According to mBJ, CdMnTe<sub>2</sub> [No. 160] (under an applied pressure of 2 GPa) (remark: not the ground state) has a net magnetization of 1.25 μB/atom.

According to DFT (LDA), MnTiSr<sub>2</sub>O<sub>6</sub> [No. 225] (+2.4% biaxial strain parallel to (001)) has a net magnetization of 0.30 μB/atom.

According to DFT (LDA), Co<sub>5</sub>IrMoTa [No. 38] (+3% biaxial strain parallel to (001)) has a net magnetization of 0.14 μB/atom.

According to PW91, Ni<sub>4</sub>MnCoFe<sub>2</sub> [No. 47] has a net magnetization of 1.61 μB/atom.

At the PBE+U level, CrInO<sub>3</sub> [No. 33] (AFM, alternating (010) planes) shows a net magnetization of 0.00 μB/atom.

At the WC level, VTiO<sub>4</sub> [No. 119] shows a net magnetization of 0.16 μB/atom.

At the DFT (r2SCAN) level, manganese diboride [No. 191] (biaxially strained by -3.6% in the (11-20) plane, cell otherwise fixed) (remark: not the ground state) shows a net magnetization of 0.73 μB/atom. In experiments on unstrained MnB2 (AlB2 type, P6/mmm), the saturation moment per atom is 0.0833 μB (bulk magnetic measurements).

At the DFT (PBE) level, InVS2Se2 [P-6m2] shows a net magnetization of 0.10 μB/atom.

At the hybrid DFT (HSE06) level, VZrN2Cl [F222] shows a net magnetization of 0.00 μB/atom.

According to DFT (PBEsol), neodymium orthochromite [No. 221] (remark: not the ground state) has a net magnetization of 1.20 μB/atom.

According to hybrid DFT (HSE06), Ti<sub>2</sub>MoHfO<sub>8</sub> [No. 65] has a net magnetization of 0.17 μB/atom.

According to hybrid DFT (HSE06), Ni<sub>3</sub>LiNa<sub>2</sub>O<sub>6</sub> [No. 2] has a net magnetization of 0.25 μB/atom.

At the WC level, ZnCo<sub>3</sub>F<sub>8</sub> [No. 10] (uniaxial strain ∥ [010]: -3%) shows a net magnetization of 0.75 μB/atom.

According to DFT (PBE), bcc nickel has a net magnetization of 0.56 μB/atom. As measured, Ni (bcc, Im-3m) has a saturation moment per atom of 0.52 μB (film under 3.5 nm thick on GaAs(001)).

According to DFT (r2SCAN), MnGa2O4 [Fd-3m] (remark: not the ground state) has a net magnetization of 0.71 μB/atom.

According to DFT (PBE), FeLiC<sub>2</sub>O<sub>6</sub> [No. 155] (uniaxial strain ∥ [0001]: +1.5%) has a net magnetization of 0.50 μB/atom.

At the DFT (PBEsol) level, FeBa<sub>3</sub>N<sub>3</sub> [No. 176] (-1.5% biaxial strain parallel to (0001)) shows a net magnetization of 0.00 μB/atom.

At the DFT (LDA) level, PdCoMn<sub>2</sub> [No. 123] shows a net magnetization of 2.08 μB/atom.

At the DFT (PBEsol) level, β-FeB [Pnma] shows a net magnetization of 0.58 μB/atom. As measured, FeB (Pnma) has a saturation moment per atom of 0.549 μB (powder, magnetometry).

At the WC level, CrTaN2 [P4/mmm] (spins ferromagnetic) shows a net magnetization of 0.59 μB/atom.

According to DFT (PBE), AlCo<sub>2</sub>Ti [No. 123] (uniaxial strain ∥ [001]: -3%) has a net magnetization of 0.21 μB/atom. Measurements on unstrained AlCo2Ti (L2_1, Fm-3m) find a saturation moment per atom of 0.175 μB.

At the DFT (PBE) level, DyBi2O4Cl [P4/mmm] shows a net magnetization of 0.63 μB/atom.

At the DFT (LDA) level, L12 PtFe<sub>3</sub> (uniaxial strain ∥ [001]: -2%) shows a net magnetization of 1.88 μB/atom. In experiments on unstrained Fe0.75Pt0.25 (alloy, Fm-3m), the saturation moment per atom is 2.2 μB (magnetization).

At the DFT (PBE) level, Mn<sub>2</sub>SrBaO<sub>5</sub> [No. 26] (AFM, alternating (010) planes) shows a net magnetization of 0.00 μB/atom.